DFT results

Task: estimate the rev-vdW-DF2 result for PtZrSe3Te (Pm) (+0.75% uniaxial strain along [001]).
Answer: atomic volume 23.9 Å^3/atom

Q: What does rMS-RPBEl give for Sc3TiPd4 (I4/mmm) (remark: doubtful: it includes the strain energy of another functional's geometry)?
A: The enthalpy of formation is -0.81 eV per atom.

Task: estimate the hybrid DFT (HSE06) result for C4CoHgN4Se4 (I-4, No. 82) (-1.6% (001) biaxial strain).
Answer: length of lattice vector a 11.15 Å, cell length c 5.490 Å, crystal density 3.303 g/cm³, mean nearest-neighbour distance 1.506 Å, d_min(C–first shell) 1.157 Å and distance from carbon to the furthest atom in its first coordination sphere 1.157 Å
Experimentally, unstrained C4CoHgN4Se4 (I-4) has a = 11.281, c = 4.621 Å (213 K, diffraction).

Q: What does DFT-PBEsol give for B2 AlPd (+0.8% (001) biaxial strain) (remark: doubtful: the k-mesh, or the interpolation on it, may be too coarse)?
A: The atomic volume is 14.1 Å^3/atom.

Task: estimate the PET-MAD-S 1.6 (machine-learned potential) result for Nb4Pd3 (P6/mmm, No. 191).
Answer: C44 71.99 GPa, Poisson's ratio (Voigt–Reuss–Hill average) 0.310, polycrystalline longitudinal elastic wave velocity v_l 5.537 km/s, transverse wave speed c_T in a polycrystalline solid 2.906 km/s and θ_D^el 378.7 K

Task: estimate the DFT (LDA) result for Cr3Ge2V3 (R32, No. 155) (remark: doubtful: it includes the strain energy of another functional's geometry).
Answer: enthalpy of formation -0.32 eV per atom

Task: estimate the PET-OMat-S (machine-learned potential) result for TiNi2Zn (P4/mmm).
Answer: G_VRH 41.91 GPa, VRH-averaged elastic modulus E 115.0 GPa, C11 171.8 GPa, C12 147.4 GPa, C13 135.7 GPa and C33 167.7 GPa

Task: estimate the r2SCAN+D4+SOC result for C14H9I (Pnma, No. 62).
Answer: atomic volume 11.2 Å^3/atom
Experiment gives it a volume of 11.48 Å³/atom (293 K, diffraction).

Task: estimate the PET-OMAD-S (machine-learned potential) result for PdGa (Pm-3m).
Answer: B_0 145 GPa

Q: What does hybrid DFT (HSE06) give for In2SnP (P63/mmc)?
A: The enthalpy of formation is 0.02 eV per atom.

Task: estimate the BEEF-vdW result for Mo2PdPt7W2 (Pmm2, No. 25) (biaxially strained by +1.5% in the (001) plane, cell otherwise fixed).
Answer: electronic density of states near the Fermi level (within about 0.4 eV) 0.606 states/eV per atom

Q: What does hybrid DFT (HSE06) give for Na2ZrSeO6 (R-3) (on the lattice of Na2ZrTeO6)?
A: The calculated energy band gap is 3.03 eV.